Computed values

* CaGeO₃ (calcium metagermanate) in R3̄, no. 148: r2SCAN bulk modulus 159 GPa; vs lab value: CaGeO3 (orthorhombic perovskite, Pnma): bulk modulus 194 GPa (single crystal, high-pressure single-crystal X-ray diffraction)
* (101̄2) hexagonal zirconium monophosphide surface: r2SCAN work function 3.18 eV
* CuZn₂GaS₄ in I4̄2m, no. 121: HSE06 calculated least direct gap 2.64 eV
* LiCu₅I₆ in C2, no. 5: r²SCAN with independent particles and HSE06's gap, at long wavelengths long-wave birefringence by independent particles 0.002, long-wave refractive index by independent particles 2.20